Compound & Space group & Case & expt. & Method & Remark & Result \\
\hline
YNi2Si2 & I4/mmm & +2% biaxial strain in the (110) plane, other dimensions held & - & DFT (PBEsol) & - & D(E) averaged from about 0.2 eV below to about 0.2 eV above EF 0.655 states/eV per atom; E(ε) − E(0) 11.95 meV atom⁻¹; average of the two in-plane principal stresses (tension taken as positive) 6.185 GPa \\
In2Al2PSb2As & C2 & - & - & DFT (PBEsol) & - & average volume per atom 27.6 Å^3/atom \\
Sr3CaAu4P4 & C2/m & - & - & PET-OMat-S (machine-learned potential) & - & bulk modulus B0 65 GPa \\
Ac1 H1 Na1 Sb1 & P-6m2 & - & - & DFT (r2SCAN) & - & calculated minimum direct band gap 1.097 eV \\
Rh2 Sc2 Zn1 & Immm & - & - & PBEsol+DMFT & - & largest screened d-shell local moment in the paramagnetic phase 0.000 μ_B; max. d-shell μ_inst 1.129 μ_B; quasiparticle mass enhancement factor m*/mb 1.029 \\
Al3 In1 S6 & Cm & - & - & DFT (PBEsol) & - & formation energy -0.92 eV/atom \\
Hg8S6SeTe & R3m & - & - & PET-OMat-S (machine-learned potential) & without LO-TO splitting & highest optical phonon frequency at Γ 265 1/cm \\
Li1 Nb1 Te2 & P63/mmc & - & - & DFT (PBEsol) & - & formation energy -0.70 eV/atom \\
TiSnO4 & I41/amd & on the lattice of HfSnO4 & - & hybrid DFT (HSE06) & - & calculated minimum direct band gap 3.855 eV \\
Al3PAsSb & C2221 & at 3 GPa & - & BEEF-vdW & - & calculated E_gap 1.37 eV \\
2H-Si & - & +1.5% biaxial strain in the (0001) plane & unstrained Si (Fd-3m): volume = 20.02 Å³/atom (298 K, diffraction) & CAM-B3LYP & - & average volume per atom 20.6 Å^3/atom \\
As4 Be1 Cu1 Sn2 & I-42m & - & - & DFT (PBEsol) & - & elastic stiffness constant C33 84.92 GPa; elastic stiffness constant C44 31.20 GPa; Poisson's ratio (Hill) 0.342; longitudinal sound velocity vl (polycrystalline) 4.224 km/s; transverse elastic wave velocity in the polycrystal 2.071 km/s; θD from elastic constants 244.6 K \\
Be1 Ge1 Mg1 Te4 & I-4 & - & - & DFT (PBEsol) & - & elastic stiffness constant C13 29.09 GPa; elastic stiffness constant C33 50.81 GPa; elastic stiffness constant C44 25.34 GPa; Poisson's ratio (Hill) 0.281; longitudinal sound velocity vl (polycrystalline) 3.348 km/s; transverse elastic wave velocity in the polycrystal 1.846 km/s \\
Ga1 In2 N6 Sc3 & Amm2 & - & - & SevenNet-l3i5 (machine-learned potential) & without LO-TO splitting & highest optical phonon frequency at Γ 565 1/cm \\
In2 Mg1 Se6 Zn2 & P1 & -2% biaxial strain in the (100) plane & - & hybrid DFT (HSE06) & - & wavenumber of the lowest-lying optical phonon at the Brillouin zone centre (negative if imaginary) 46.08 1/cm \\
LiSr2NSe & P4/mmm & - & - & SevenNet-l3i5 (machine-learned potential) & - & average volume per atom 22.3 Å^3/atom \\